Computed values

crystal	space group	case	method	remark	result	measured
Ta2PtS4Se2	C2/m	-	r²SCAN+D3(BJ)	-	lattice parameter along the a axis 12.18 Å; cell parameter along the b axis 3.305 Å; c lattice constant 9.962 Å; ρ 7.698 g cm⁻³; nearest-neighbor distance averaged over all atoms 2.423 Å; angle between the a and c axes of the conventional cell 114.9 deg	-
6H-SiC	P6_3mc	at 7.5 GPa	PBEsol	without LO-TO splitting	ω_max(Γ) 963 1/cm	SiC (3-layer polytype, F-43m) at ambient pressure: highest zone-centre phonon = 795 cm⁻¹ (Raman)